Computed values

ordered InP0.2As0.8 (space group I-4m2), +1.2% biaxial strain parallel to (001)
functional: TPSSh
calculated smallest direct gap: 0.181 eV

Ga3Al2P5 (space group I-4m2)
functional: DSH
calculated smallest direct gap: 2.517 eV

Li2TaBiO6 (space group R3), +1.5% biaxial strain parallel to (0001)
functional: DFT-PBEsol
calculated smallest direct gap: 1.778 eV

yttrium oxytelluride (space group I4/mmm), under 10 GPa
functional: TASK
calculated smallest direct gap: 3.572 eV

BiAlO3 (space group R3c), lattice parameters set to InAlO3 values
functional: SCAN
calculated smallest direct gap: 3.157 eV

stannite Cu2HgSnS4, -1% uniaxial deformation along [110]
functional: hybrid DFT (HSE06)
calculated smallest direct gap: 0.761 eV
experiment: unstrained Cu2HgSnS4 (I-42m): band gap = 0.9 eV (powder, diffuse reflectance)

Cd2SnTe2Se2 (space group P2), under 6 GPa
functional: hybrid DFT (HSE06)
calculated smallest direct gap: 0.938 eV

BaCu2SiSe2Te2 (space group C2)
functional: DFT (r2SCAN)
calculated smallest direct gap: 1.425 eV

Cd2Zn3S2Te3 (space group R3m), +0.8% biaxial strain in the (0001) plane
functional: DD-RSH-CAM
calculated smallest direct gap: 1.264 eV

ordered AuAlS0.5Se1.5 (space group C2)
functional: hybrid DFT (HSE06)
calculated smallest direct gap: 3.027 eV

BaSrAg2S2Se (space group Cm), under 1 GPa
functional: HSE12
calculated smallest direct gap: 2.296 eV

BaHfTe3 (space group R-3c)
functional: hybrid DFT (HSE06)
calculated smallest direct gap: 0.544 eV